Tl4O3 (P21/m, monoclinic), two-dimensional structure, 1-layer-thick film by rev-vdW-DF2 -> mean distance to the nearest neighbour 2.375 Å, height between the outermost atoms 7.564 Å, lattice constant a 3.524 Å, lattice constant b 7.664 Å
wurtzite InP by DFT (PBE) -> volume 26.4 Å³ per atom; vs experimental value: InP (F-43m): volume 25.27 Å³/atom (diffraction)
Co2CSe (Pmn21, orthorhombic), (100)-oriented surface, 7.0 Å thin film by AM05 -> theoretical band gap 0.00 eV
ordered Ge1.5Si1.5N4 (P-6, hexagonal), Ga(Si), site fraction 1/6 by DFT (LDA) (remark: doubtful) -> net spin moment of the cell 0.477 μB, largest spin moment on one atom 0.152 μB